First-principles data

Crystal; Space group; observed; Functional; Result
silver thallium sulfide (AgTlS); P-6m2, #187; AgTlS (Pnma): formation enthalpy = -72.91 kJ/mol (298 K, EMF); N12; ΔHf -0.12 eV atom⁻¹
CaLa2AuAl3Ge2; Amm2, #38; -; AM05; volume per atom 21.8 Å³ per atom